First-principles data

[DFT (PBEsol)] Cs3NbO4 (space group #44), +0.75% biaxial strain parallel to (001): mean atomic volume = 25.8 Å3/atom
[optPBE-vdW] As6Cu6Hf2Ta (space group #162): mean atomic volume = 17.4 Å3/atom
[HSE06 hybrid DFT] ScIn3S6 (space group R-3): calculated E_gap = 2.14 eV
[r2SCAN meta-GGA] B4Cr2GaV (space group #47): D(E) averaged from about 0.2 eV below to about 0.2 eV above E_F = 0.447 states/eV per atom, shear modulus (VRH average) = 157.5 GPa, E_Hill = 392.7 GPa, VRH Poisson's ratio = 0.246, polycrystalline longitudinal elastic wave velocity v_l = 8.581 km/s, shear sound speed (polycrystalline) = 4.977 km/s
[HSE12s] Co3Sr (space group #166) (remark: doubtful): mean atomic volume = 22.9 Å3/atom
[HSE06 hybrid DFT] Ca5MgSTe5 (space group #8), -1.5% biaxial strain parallel to (100): mean atomic volume = 29.4 Å3/atom
[WC] BiN2U2 (space group #139), +1.6% biaxial strain parallel to (001): magnetic moment per atom = 0.60 μ_B/atom
[r2SCAN meta-GGA] Ta6NbWC4N4 (space group Fmm2), -1% uniaxial strain along [010]: mean atomic volume = 10.9 Å3/atom
[r2SCAN meta-GGA] AlCdF5 (space group #71): formation energy = -3.27 eV atom⁻¹
[r2SCAN meta-GGA] Hf2MoN6Nb3 (space group #38), -1% biaxial strain parallel to (001): mean atomic volume = 10.7 Å3/atom
[PET-OMat-S (machine-learned potential)] Al2SeTeZr2 (space group #99): lowest Γ-point phonon frequency excluding acoustic modes (imaginary reported as negative) = -27.00 1/cm
[HSE06 hybrid DFT] Li4O5U (space group #87): calculated E_gap = 4.14 eV
[PET-OMat-S (machine-learned potential)] AlRh2V (space group #225): mean atomic volume = 13.9 Å3/atom
[MACE-MPA-0 (machine-learned potential)] Nb2V2W (space group #166): lowest Γ-point phonon frequency excluding acoustic modes (imaginary reported as negative) = 140.0 1/cm
[PET-OMat-S (machine-learned potential)] Cu7Si2 (space group #164): formation energy = -0.02 eV atom⁻¹
[vdW-DF3-opt2] AsCu3Te4 (space group #31): D(E) averaged from about 0.4 eV below to about 0.4 eV above E_F = 0.443 states/eV per atom
[HISS+SOC] ClSbSe (space group #11): calculated E_gap = 1.45 eV
[GFN1-xTB (tight binding)] zinc blende GeSi, under uniaxial strain of -1% in the [001] direction (remark: doubtful: the gap is so narrow that the bands may be inverted): m_e* = 0.31 m_e
[WC] Au4RhSc5 (space group #123): calculated E_gap = 0.00 eV
[MACE-MPA-0 (machine-learned potential)] Co4Ga3Mn (space group #47): mean atomic volume = 12.0 Å3/atom
[r²SCAN+rVV10] C6Cl4Fe2S6 (space group #12), pressurized to 2 GPa: a-axis length = 12.12 angstrom, cell length b = 7.643 angstrom, lattice parameter c = 8.692 angstrom, crystal density = 2.170 g/cm^3, mean nearest-neighbour (NN) spacing = 1.725 angstrom, average distance from the Fe site to its 3 nearest neighbors = 1.743 angstrom
[vdW-DF-cx] Au2Co7 (space group #162), same cell size and shape as Pd7Au2: D(E) averaged from about 0.2 eV below to about 0.2 eV above E_F = 1.143 states/eV per atom, spin polarisation near the Fermi level = -70.42 %, max. atomic spin moment m_s = 1.851 μ_B
[PET-OMat-S (machine-learned potential)] CoCuNi2Sn4 (space group #156): formation energy = -0.14 eV atom⁻¹
[MACE-MPA-0+D3(BJ) (machine-learned potential)] LaPPbSe (space group #160): shear modulus (VRH average) = 25.53 GPa, E_Hill = 65.32 GPa, second-order elastic constant C11 = 89.27 GPa, second-order elastic constant C12 = 27.55 GPa, second-order elastic constant C13 = 36.64 GPa, second-order elastic constant C33 = 66.07 GPa
[DFT (PBEsol)] Ba3NiNb2O9 (space group P-3m1), -1.5% uniaxial strain along [11-20]: magnetic moment per atom = 0.13 μ_B/atom [measured: unstrained Ba3NiNb2O9 (P-3m1): saturation moment per atom = 0.1467 μB (polycrystal, in a saturating field, 1.4 K, high-field DC magnetization)]
[HSE06@PBE] Ag2PRbS4 (space group #121): calculated minimum vertical band gap = 2.778 eV
[DFT (PBEsol)] InGaPAs (space group Pmm2), -0.8% biaxial strain in the (001) plane: calculated minimum vertical band gap = 0.299 eV
[PET-OMat-S (machine-learned potential)] Fe2Sn (space group #164) (remark: without LO-TO splitting): highest-frequency Γ mode without LO–TO splitting = 239 1/cm
[PET-OMat-S (machine-learned potential)] Co3GeHf3Si2 (space group #174): lowest Γ-point phonon frequency excluding acoustic modes (imaginary reported as negative) = 72.10 1/cm
[PBE0+SOC] CaAuF5 (space group P-1): mean atomic volume = 18.6 Å3/atom
[DFT (PBEsol)] CrOs3 (space group #59): mean atomic volume = 13.3 Å3/atom
[r2SCAN meta-GGA] Al3MnNi2 (space group #123) (remark: not the ground state): magnetic moment per atom = 0.50 μ_B/atom